Simulation summary

## NiAs-type TiTe (space group P63/mmc)
r2SCAN meta-GGA results
atomic volume: 21.3 A^3/atom
experiment: volume = 20.34 Å³/atom (diffraction)

## PbZrO3 (space group P4mm, no. 99)
DFT (PBE) results
atomic volume: 15.0 A^3/atom
experiment: PbZrO3 (Pbam): volume = 14.27 Å³/atom (100 K, diffraction)

## Ag4HfSe2S2 (space group P-421m, no. 113)
SevenNet-0 (machine-learned potential) results
atomic volume: 25.6 A^3/atom

## Ge3Si3N8 (space group Cc), +2% biaxial strain in the (010) plane
PET-OMAD-S+D3(BJ) (machine-learned potential) results
atomic volume: 11.6 A^3/atom

## Fe3CoB4 (space group C2221, no. 20)
PET-OMat-S (machine-learned potential) results
atomic volume: 7.9 A^3/atom

## PtPdGe2 (space group Pmc21), +1% uniaxial strain along [001]
PET-OMAD-S (machine-learned potential) results
atomic volume: 16.0 A^3/atom

## monoclinic LaTaO4 (space group P21/c)
SevenNet-0 (machine-learned potential) results
atomic volume: 14.0 A^3/atom
experiment: volume = 13.58 Å³/atom (diffraction)

## InB5As6 (space group Amm2, no. 38), P = 6 GPa
GFN1-xTB (tight binding) results
remark: doubtful: it relaxed to a cell whose proportions differ from the given one's by over 8%
atomic volume: 15.2 A^3/atom

## ZrTiSi4 (space group Amm2, no. 38), under biaxial strain of -1.2% in the (100) plane
MACE-MPA-0 (machine-learned potential) results
atomic volume: 15.3 A^3/atom

## SrCo2O3 (space group Cmmm, no. 65), under biaxial strain of -1.6% in the (010) plane
CHGNet 0.3.0 (machine-learned potential) results
remark: doubtful: it relaxed to a cell whose proportions differ from the given one's by over 8%
atomic volume: 13.6 A^3/atom

## CoNi2Si6 (space group P-3m1, no. 164)
r2SCAN+rVV10 results
atomic volume: 12.6 A^3/atom

## InGaZnO4 (space group R3m)
DFT (PBE) results
atomic volume: 12.1 A^3/atom

## CoNiSi4 (space group P4/mmm, no. 123), under biaxial strain of -4.5% in the (001) plane
r2SCAN meta-GGA results
atomic volume: 12.2 A^3/atom

## Mo2SSe3 (space group P-6m2), -1.5% biaxial strain in the (0001) plane
MACE-MPA-0+D3(BJ) (machine-learned potential) results
atomic volume: 19.1 A^3/atom

## cubic perovskite LiNbO3
SevenNet-l3i5 (machine-learned potential) results
atomic volume: 12.7 A^3/atom
experiment: LiNbO3 (R3c): volume = 10.61 Å³/atom (293 K, diffraction)

## CsRbW4S12 (space group F-43m, no. 216)
DFT (PBEsol) results
atomic volume: 26.9 A^3/atom

## Y2TlP3 (space group P-6m2, no. 187)
PET-OMAD-S (machine-learned potential) results
atomic volume: 22.7 A^3/atom

## 27R-SiC
Tersoff (force field) results
atomic volume: 9.8 A^3/atom
experiment: volume = 10.34 Å³/atom (27-layer polytype, diffraction)

## SrSi6N8 (space group Imm2, no. 44), -3% strain applied along the [001] axis
DFT (PBEsol) results
atomic volume: 11.6 A^3/atom
experiment: unstrained SrSi6N8 (Imm2): volume = 11.64 Å³/atom (diffraction)

## LiNiOS (space group P3m1)
DFT (PBE) results
atomic volume: 11.7 A^3/atom

## NbWS3Se (space group C2/m, no. 12)
GFN1-xTB (tight binding) results
remark: doubtful: the cells may differ in a second way, such as a distortion that only some of them made, so their differences needn't come from the stated change
atomic volume: 17.0 A^3/atom

## FeMnGe (space group P63/mmc, no. 194)
PET-OMat-S (machine-learned potential) results
atomic volume: 12.8 A^3/atom

## Mg2LaPt9 (space group R-3m)
PET-OMat-S (machine-learned potential) results
atomic volume: 18.2 A^3/atom

## Zr3Nb2Cr3N8 (space group Pm, no. 6)
DFT (PBEsol) results
atomic volume: 10.2 A^3/atom